Calculations on SrAu2Ga2 in P4/nmm, no. 129 with hybrid DFT (HSE06) yield a volume of 21.7 Å³ per atom. Calculations on ScN in P-6m2 with DFT (LDA) yield a volume of 11.1 Å³ per atom. Experiment gives ScN (Fm-3m) a volume of 11.46 Å³/atom (diffraction). With MACE-MPA-0 (machine-learned potential), we obtain for Sn3Hg3Se5Te in P3m1, no. 156 a volume of 26.7 Å³ per atom. With PET-MAD-S 1.6 (machine-learned potential), we obtain for PbZn3SSe3 in Pmm2, no. 25 (uniaxially strained by +0.5% along [010]) a volume of 25.2 Å³ per atom. Calculations on ScMg3AlO6 in R3m, no. 160 with MACE-MPA-0 (machine-learned potential) yield a volume of 11.6 Å³ per atom. Calculations on Ta4BC in P4/mbm, no. 127 with r2SCAN+rVV10 yield a volume of 13.1 Å³ per atom. Calculations on Nb3Ag2 in P63/mmc with DFT (r2SCAN) yield a volume of 20.4 Å³ per atom. Calculations on CrAg5 in Cmmm, no. 65 with MACE-MPA-0 (machine-learned potential) yield a volume of 17.8 Å³ per atom.